According to r2SCAN, As₂NbTa in Imm2, #44 (+1% (001) biaxial strain, out-of-plane dimension fixed) has a calculated bandgap energy of 0.00 eV.
At the HSE06@PBE level, Mo2S3Se in P-3m1 shows a calculated bandgap energy of 1.00 eV. Measurements on Mo2S3Se (alloy, P63/mmc) find an optical gap of 1.79 eV (1 layer, photoluminescence).
According to r²SCAN+D3(BJ), RbTlBi2O4 in C2 (-2% uniaxial strain along [100]) has a calculated bandgap energy of 2.46 eV.
According to HSE06, WMoS3Te in P21/m has a calculated bandgap energy of 1.10 eV.
At the PBEsol level, MoS₂Se₂Ta in P3m1, #156 shows a calculated bandgap energy of 0.00 eV.
At the AM05 level, N₂SiZn in P3m1, #156 shows a calculated bandgap energy of 0.83 eV.
At the PBE level, AsGaInSb in Cm, #8 shows a calculated bandgap energy of 0.00 eV.
According to PBEsol, Mg₃O₅Zn₂ in C2/m, #12 (uniaxially strained by +3% along [001]) has a calculated bandgap energy of 2.33 eV.
At the HSE06@PBE level, an ultrathin sheet of GaInSe₂ (uniaxial strain εxx = -1%, x ∥ shortest lattice vector) shows a calculated bandgap energy of 2.49 eV.
According to PBEsol0, NTa in I4₁md, #109 ((110) plane strained biaxially by -1%) (remark: doubtful: the step to a band edge, which was taken from another method's bands, may not hold here) has a calculated bandgap energy of 1.73 eV. When unstrained NTa (ε, hexagonal B35) is measured, the band gap is 0 eV (a metal, no gap).
According to PBEsol, WC-type MoN in P-6m2 (+1.5% biaxial strain in the (0001) plane) has a calculated bandgap energy of 0.00 eV. In the lab, unstrained MoN (phase not stated) shows a band gap of 0 eV (a metal, no gap).
At the PBEsol level, GeO₈Zr₃ in Pmmm, #47 shows a calculated bandgap energy of 1.37 eV.
At the LDA level, MoS₂Se₂W in P3m1, #156 ((0001) plane strained biaxially by +2%) (remark: doubtful: the gap is so narrow that the bands may be crossed or inverted) shows a calculated bandgap energy of 0.09 eV. In experiments on MoS2Se2W (alloy, P63/mmc), the optical gap is 1.74 eV (nanostructure, UV-Vis absorbance).
According to WC, Mg2Pb in Fm-3m has a calculated bandgap energy of 0.00 eV.
At the PBEsol level, AlCo₂Ru in Fm3̄m, #225 (cell parameters taken from Co₂FeAl) shows a calculated bandgap energy of 0.00 eV.
At the PBE level, Ti5CN4 in R-3m (on the lattice of Hf5CN4) shows a calculated bandgap energy of 0.00 eV.
At the HSE06@PBE level, LuO₃Y in P3̄m1, #164 ((0001) plane strained biaxially by +1%) shows a calculated bandgap energy of 6.04 eV.
According to HSE06, CaCdZnS3 in P3m1 (+1% biaxial strain in the (0001) plane) has a calculated bandgap energy of 2.39 eV.
According to HSE03, WMo3SSe7 in P3m1 has a calculated bandgap energy of 0.98 eV.
At the r2SCAN level, NiSe₂TaTe₂ in P6̄m2, #187 shows a calculated bandgap energy of 0.00 eV.
At the PBE+D4 level, MgS₄Zn₃ in Pm, #6 (uniaxially strained by -2.4% along [010]) shows a calculated bandgap energy of 2.37 eV. When Zn0.75Mg0.25S (alloy, P63mc) is measured, the band gap is 3.95 eV (film, 300 K, optical transmission).
At the GW (G0W0 from PBE) level, MgZnO2 in P3m1 (+3.6% biaxial strain in the (0001) plane) shows a calculated bandgap energy of 3.21 eV. Experiment gives MgZnO2 (alloy, P63mc) a band gap of 4.5 eV (film).
At the HSE06@PBE level, an ultrathin sheet of Bi₂Br₃I₃ (+4.8% in-plane uniaxial strain perpendicular to the shortest lattice vector) shows a calculated bandgap energy of 3.34 eV.
At the PBE level, HfSi₂Ti in Pmc2₁, #26 ((001) plane strained biaxially by -0.75%) shows a calculated bandgap energy of 0.00 eV.